r²SCAN run on monoclinic ordered Hf₀.₅Ti₀.₅Mo (space group P2/m), under 1.5 GPa finished: average DOS within approximately ±0.2 eV of the Fermi level = 1.031 states/eV per atom
r2SCAN+rVV10 run on trigonal ScInGeS (space group P3m1) finished: average DOS within approximately ±0.2 eV of the Fermi level = 0.178 states/eV per atom, ⟨vF⟩ = 2.730 10⁵ m/s
optB88-vdW run on PtNi3Al4 (space group P4/mmm) finished: average DOS within approximately ±0.2 eV of the Fermi level = 0.400 states/eV per atom
LDA run on L21 Co₂FeAl finished: average DOS within approximately ±0.2 eV of the Fermi level = 0.375 states/eV per atom, ⟨vF⟩ = 4.790 10⁵ m/s, DOS spin polarization near EF = 21.36 %, maximum local spin moment = 2.628 Bohr magnetons; vs experimental value: CoFe0.5Al0.5 (Pm-3m): ordered moment = 2.68 μB (film, 10 nm, for Fe, 300 K, XMCD sum rules)